DFT results

1. CdZn3Te4 (P-4m2), +0.8% biaxial strain in the (001) plane: DFT (PBEsol) (remark: doubtful) mean electronic relative permittivity 9.130, long-wavelength refractive index (mean over directions) 3.022
2. tetragonal Cs₂HgSiSe₄ (I4̄2m, No. 121): HISS mean electron effective mass 0.34 electron masses
3. orthorhombic Hf-In-Sn compound HfInSn (Cmcm, No. 63): SevenNet-0 (machine-learned potential) bulk modulus 83 GPa
4. trigonal WMoSi₂C₄ (P3m1, No. 156), ε_[0001] = -1%, uniaxial: WC density of states within about 0.2 eV of the Fermi level 0.379 states/eV per atom
5. trigonal B₃N₂As (P3m1, No. 156): RPA@r2SCAN formation energy -0.17 eV per atom
6. rhombohedral cesium tungsten bromide CsWBr₆ (R3̄m, No. 166), +4.5% biaxial strain parallel to (0001): DFT-LDA volume 30.9 Å³ per atom
7. tetragonal magnesium beryllium tin phosphide MgBeSn₂P₄ (I4̄, No. 82): MS1 hole mass (harmonic mean over directions) 0.292 m_e
8. inverse perovskite Sr₃NSb: DFT (PBEsol) lattice constant a 5.142 Å, density 4.868 g/cm³, mean distance to the nearest neighbour 2.784 Å, mean distance from Sb to its 12 nearest neighbours 3.636 Å [measured: a = 5.173 Å (Guinier powder XRD)]